Task: estimate the HSE06 result for CoSnO3 (R-3).
Answer: maximum site-projected spin moment 2.698 μB

Task: estimate the PET-OMat-S (machine-learned potential) result for MgTlAsCl6 (P312) (on the lattice of MgTlSbCl6) (remark: without LO-TO splitting).
Answer: ω_max(Γ) 272 1/cm

Q: What does PBEsol give for TiTaGe (P4/nmm)?
A: The volume is 17 Å³/atom.

Task: estimate the PET-OMat-S (machine-learned potential) result for ordered PbGe0.25Sn0.75 (Cm).
Answer: volume 38 Å³/atom

Q: What does r2SCAN give for NaRbZnS2 (P3m1)?
A: The volume is 26 Å³/atom.

Q: What does r²SCAN+D4 give for AgAl3As2Se2 (P-4m2)?
A: The volume is 24 Å³/atom.

Task: estimate the optB86b-vdW result for Sn5Pb3Si2 (Cm).
Answer: calculated bandgap 0.0 eV

Q: What does BEEF-vdW give for ZrNb (Fd-3m)?
A: The calculated bandgap is 0.0 eV.

Task: estimate the vdW-DF-C09 result for rock-salt InP (Fm-3m) (-0.5% biaxial strain in the (110) plane).
Answer: volume 21 Å³/atom
Experimentally, unstrained InP (F-43m) has a volume of 25.41 Å³/atom (diffraction).

Q: What does MACE-MPA-0 (machine-learned potential) give for TaIrRuAl (R3m)?
A: The Voigt–Reuss–Hill shear modulus is 54.92 GPa, the VRH Young's modulus is 154.6 GPa, the elastic stiffness coefficient c11 is 293.7 GPa, the elastic stiffness coefficient c12 is 269.5 GPa, the elastic stiffness coefficient c44 is 130.8 GPa and the maximum phonon frequency at Γ (simulation cell) is 297.6 1/cm.

Q: What does BLYP give for YAgSeS (P3m1) (+0.5% biaxial strain in the (0001) plane)?
A: The calculated smallest valence-to-conduction band gap at the same k-point is 1.740 eV.

Task: estimate the PBEsol result for ordered Mg0.25Zn0.75O (P-4m2) (+1% biaxial strain in the (001) plane) (remark: without LO-TO splitting).
Answer: ω_max(Γ) 584 1/cm

Q: What does r²SCAN+rVV10 give for TiTe2 (P63/mmc)?
A: The unit cell dimension a is 3.763 angstrom, the c lattice constant is 13.38 angstrom, the density ρ is 6.135 g/cm3 and the average nearest-neighbor distance ⟨dNN⟩ is 2.787 angstrom.
Measurements on TiTe2 (P-3m1) find a density of 6.28 g/cm³.

Task: estimate the HSE06 result for Cs4Zn4AsP3 (Imm2).
Answer: calculated bandgap 1.1 eV

Task: estimate the PBEsol result for LiCo2IO6 (R3).
Answer: Voigt–Reuss–Hill shear modulus 78.91 GPa, VRH Young's modulus 201.3 GPa, elastic stiffness coefficient c11 290.1 GPa, elastic stiffness coefficient c12 142.6 GPa and elastic stiffness coefficient c13 87.32 GPa

Q: What does LDA give for 4H-SnS2 (P63mc) (+5.4% shear strain between [0001] and [1-100]) (remark: without LO-TO splitting)?
A: The ω_max(Γ) is 354 1/cm.
As measured, unstrained SnS2 (P-3m1) has a highest zone-centre phonon of 339 cm⁻¹ (single crystal, room-temperature far-infrared reflectivity).

Task: estimate the r²SCAN+D4 result for NaAlS2 (R-3m) (remark: doubtful).
Answer: hole conductivity effective mass (directional harmonic mean) 0.797 m_0

Q: What does PBEsol give for Hf2WC3 (P-3m1)?
A: The minimum optical phonon frequency ω_min at the Γ point (imaginary modes negative) is 93.30 1/cm.

Task: estimate the MS-PBEl result for ScSe (P-6m2).
Answer: E_f -1.5 eV atom⁻¹

Q: What does HSE06 give for polar orthorhombic HfO2 (Pca21) (+0.5% uniaxial strain along [100])?
A: The calculated smallest valence-to-conduction band gap at the same k-point is 6.321 eV.
Experimentally, unstrained HfO2 (phase not stated) has a smallest direct gap of 5.9 eV.

Task: estimate the PBEsol result for Zn6SeSTe4 (I222) (remark: without LO-TO splitting).
Answer: ω_max(Γ) 273 1/cm

Task: estimate the LDA result for BaAuGa3 (I4mm).
Answer: calculated bandgap 0.0 eV

Q: What does PBEsol give for CdIn2Se2Te2 (C2)?
A: The hole conductivity effective mass (directional harmonic mean) is 0.154 m_0, the Voigt–Reuss–Hill shear modulus is 14.47 GPa, the VRH Young's modulus is 37.02 GPa, the maximum phonon frequency at Γ (simulation cell) is 195.5 1/cm, the Poisson's ratio (Hill) is 0.279 and the polycrystalline longitudinal sound velocity is 2.880 km s⁻¹.

Q: What does SCAN give for AuF3 (R-3m)?
A: The calculated bandgap is 0.0 eV.

Q: What does MACE-MPA-0 (machine-learned potential) give for MgLu2SiO6 (I4/m)?
A: The volume is 10 Å³/atom.

Task: estimate the HSE06 result for B2 ScZn (Pm-3m).
Answer: volume 19 Å³/atom
Experimentally, ScZn (Pm-3m) has a volume of 18.80 Å³/atom (diffraction).

Task: estimate the LDA result for PdIn (Pm-3m) (-1.6% uniaxial strain along [110]) (remark: without LO-TO splitting).
Answer: ω_max(Γ) 156 1/cm

Task: estimate the revTPSS result for HfFe5 (Cmmm).
Answer: net magnetic moment μ 1.7 Bohr magnetons per atom

Task: estimate the HSE06 result for WRu2Ni (P4/mmm).
Answer: average DOS within approximately ±0.2 eV of the Fermi level 0.336 states/eV per atom, Fermi velocity averaged over the Fermi surface 7.152 10⁵ m/s, Voigt–Reuss–Hill shear modulus 175.7 GPa, VRH Young's modulus 446.9 GPa, elastic stiffness coefficient c11 516.8 GPa and elastic stiffness coefficient c12 179.1 GPa

Task: estimate the PET-MAD-S 1.6 (machine-learned potential) result for In6GaAs7 (R3m).
Answer: Voigt–Reuss–Hill shear modulus 25.58 GPa, VRH Young's modulus 66.63 GPa, elastic stiffness coefficient c11 95.25 GPa, elastic stiffness coefficient c12 39.06 GPa, elastic stiffness coefficient c13 32.61 GPa and elastic stiffness coefficient c33 107.3 GPa

Task: estimate the PBEsol+D3(BJ) result for Ba4Tl3InBi2As2 (Cm) (remark: doubtful: it includes the strain energy of another functional's geometry).
Answer: E_f -0.7 eV atom⁻¹

Task: estimate the HSE06 result for Fr2Na3BrCl4 (Cm).
Answer: calculated bandgap 5.5 eV